Computed values

PET-OMAD-S+D3(BJ) (machine-learned potential) predicts that AlIrOsTi (space group F-43m) has a K0 of 252 GPa.

Stillinger-Weber (force field) predicts that Cd5S2Se3 (space group R3m) ((0001) biaxial strain, ε = +1%) (remark: without LO-TO splitting) has a highest optical phonon frequency at Γ of 362 1/cm.

PBEsol predicts that Ca2HgCuP2 (space group P-6m2) has a K0 of 66 GPa.

PBEsol predicts that GaZr4Sc (space group Cmmm) has a K0 of 91 GPa.

r²SCAN gives rocksalt GaN (uniaxial [001] strain of +1%) (remark: without LO-TO splitting) a highest optical phonon frequency at Γ of 283 1/cm. When unstrained GaN (F-43m) is measured, the highest zone-centre phonon is 552 cm⁻¹.

r²SCAN predicts that MgCdSSe (space group Cm) has a static dielectric constant ε0 of 7.9.

HSE06 predicts that Mg2Be2Se3Te (space group R3m) ([1-100] axis strained by +2%, remaining dimensions unchanged) has a computed band-gap energy of 1.96 eV.

r²SCAN predicts that Mo2MgO4 (space group Fd-3m) has a lattice parameter a of 8.523 Å, a theoretical density of 6.013 g cm⁻³, a mean nearest-neighbour distance of 1.942 Å, a minimum first-shell coordination distance d_min of Mo of 2.115 Å and a largest Mo–ligand distance in the first coordination shell of 2.115 Å.